First-principles data

Formula  Space group  Case  Method  Remark  Result  experiment
ordered Mo0.5W0.5S2  -  two-dimensional (2D) nanosheet  PBE  -  electron affinity 4.0 eV  -
B32 LiIn  -  -  PBE  -  formation energy -0.3 eV/atom  -
Ba2SrZr2SnO9  P3m1  +2% biaxial strain in the (0001) plane  PBE  -  strain normal to the (0001) plane -1.340 %  -
Pb2SnTiO6  R3m  -  r²SCAN+rVV10  -  mean electron effective mass 0.99 m_e  -
Zr3Mn8Si  P3m1  +1.2% uniaxial strain along [0001]  PBEsol  -  density of states within about 0.4 eV of the Fermi level 1.210 states/eV per atom; spin polarisation near the Fermi level 1.43 %; largest spin moment on one atom 0.739 μB; energy relative to the unstrained cell 1.069 meV/atom; uniaxial stress, positive in tension 2.378 GPa  -
Rb2AuInI6  P4/mmm  -  PET-OMat-S (machine-learned potential)  -  elastic constant C44 5.52 GPa  -
In2Ga3AlAs6  P1  +1.2% biaxial strain in the (001) plane  r²SCAN  -  hole mass (harmonic mean over directions) 0.120 m_e; energy relative to the unstrained cell 3.171 meV/atom; mean in-plane stress, positive in tension 1.774 GPa  -
AgInTe2  R3m  +1.6% biaxial strain in the (11-20) plane  PBE+D3  -  volume 34 Å³/atom  unstrained AgInTe2 (I-42d): volume 33.02 Å³/atom (diffraction)
Ca2CuO3  Immm  -  SCAN  -  density of states within about 0.2 eV of the Fermi level 0.116 states/eV per atom  -
HfSn3S8  P-4m2  -  PBEsol  doubtful: it includes the strain energy of another functional's geometry  formation energy -0.5 eV/atom  -
portlandite (CaH2O2)  -  -  HSE06  -  calculated band gap 5.9 eV  -
ZrTi3O8  C222  +1.5% uniaxial strain along [010]  GFN1-xTB (tight binding)  doubtful  mean electron effective mass 1.27 m_e  -
beta-quartz GeO2  -  at 4 GPa  PET-OMAD-S (machine-learned potential)  -  volume 16 Å³/atom  GeO2 (P42/mnm) at ambient pressure: volume 9.26 Å³/atom (diffraction)
WP2  C2/m  -0.8% uniaxial strain along [010]  PBEsol  -  lattice constant a 8.473 Å; lattice constant b 3.126 Å; lattice constant c 7.468 Å; density 9.453 g/cm³; mean distance to the nearest neighbour 2.379 Å; shortest distance from P to its first shell of neighbours 2.190 Å  WP2 (alpha, monoclinic OsGe2-type, C2/m): a = 8.49, b = 3.162, c = 7.456 Å (single crystal, single-crystal X-ray diffraction, on the paper's own axes); unstrained WP2 (α, C2/m): density 9.3 g/cm³
B5N3Sb2  R3m  -  LDA  doubtful: it includes the strain energy of another functional's geometry  formation energy 0.1 eV/atom  -
alpha-CsCl  -  -  LDA  -  volume 31 Å³/atom  volume 34.84 Å³/atom (diffraction)
HfZrTi2O8  C222  -  PBE  -  lattice constant a 5.537 Å; lattice constant b 10.20 Å; lattice constant c 5.537 Å; density 5.238 g/cm³; mean distance to the nearest neighbour 1.998 Å  -
Pb2ZrTiO6  Fm-3m  -  r²SCAN  -  hole mass (harmonic mean over directions) 0.466 m_e  -
Ni3Au  Cmmm  on the lattice of Ni3Cu  LDA  -  density of states within about 0.2 eV of the Fermi level 1.331 states/eV per atom; mean Fermi velocity 2.786 10⁵ m/s; spin polarisation near the Fermi level -35.98 %; largest spin moment on one atom 0.396 μB  -
spinel NiCr2O4  Fd-3m  -2.25% uniaxial strain along [001]  LDA  -  calculated band gap 0.0 eV  unstrained NiCr2O4 (spinel, Fd-3m): optical gap 1.8 eV (ceramic, 298 K, UV-Vis absorption)
Al4TeSeS2  P3m1  -  PBE+D3(BJ)  -  elastic constant C13 10.13 GPa; elastic constant C33 35.21 GPa; elastic constant C44 9.57 GPa  -
In3GaAl2N6  P3m1  +1.5% uniaxial strain along [1-100]  PET-MAD-S 1.6+D3(BJ) (machine-learned potential)  -  volume 13 Å³/atom  -
wurtzite InN  P63mc  +2.4% uniaxial strain along [0001]  PBEsol  -  lattice constant a 3.510 Å; lattice constant c 5.844 Å; density 6.864 g/cm³; mean distance to the nearest neighbour 2.159 Å; shortest distance from In to its first shell of neighbours 2.159 Å; longest distance from In to its first shell of neighbours 2.178 Å  unstrained InN (hexagonal, P63mc): a = 3.533, c = 5.693 Å; unstrained InN (wurtzite, P63mc): density 6.88 g/cm³ (300 K)
SbTaO4  Cmmm  -  PBEsol  doubtful  hole mass (harmonic mean over directions) 1.365 m_e  -
tetragonal perovskite SrRuO3  I4/mcm  +2.4% biaxial strain in the (001) plane  vdW-DF-cx  -  density of states within about 0.2 eV of the Fermi level 0.739 states/eV per atom; spin polarisation near the Fermi level -17.80 %; largest spin moment on one atom 0.864 μB  unstrained SrRuO3 (Pnma): ordered moment 1.4 μB (for Ru, neutron powder diffraction)
Al2TeS  Fmmm  on the lattice of Ga2TeS  LDA  -  density of states within about 0.2 eV of the Fermi level 0.105 states/eV per atom  -
TiSi3O8  I-42d  I212121 order  HSE06  -  calculated band gap 6.0 eV  -
normal spinel Mg2TiO4  -  -  PBEsol  -  density 3.623 g/cm³; mean distance to the nearest neighbour 1.907 Å; lattice constant a 8.379 Å; mean distance from the Mg site to its 6 nearest neighbours 2.082 Å  density 3.52 g/cm³ (293 K), a = 8.45 Å (H1_1 (spinel type), diffraction)
In2B4N5P  P3m1  -  rVV10  -  density of states within about 0.4 eV of the Fermi level 0.329 states/eV per atom  -
NbPtNi  Imm2  on the lattice of VPtNi  PBEsol  -  mean distance to the nearest neighbour 2.572 Å; mean distance from the Nb site to its 12 nearest neighbours 2.619 Å  -
W3MoS2Se6  Pm  +4.5% uniaxial strain along [010], other dimensions held  GFN1-xTB (tight binding)  -  calculated band gap 1.1 eV  -
Cd5PbS5Se  P3m1  at 0.5 GPa  r²SCAN  -  volume 27 Å³/atom  -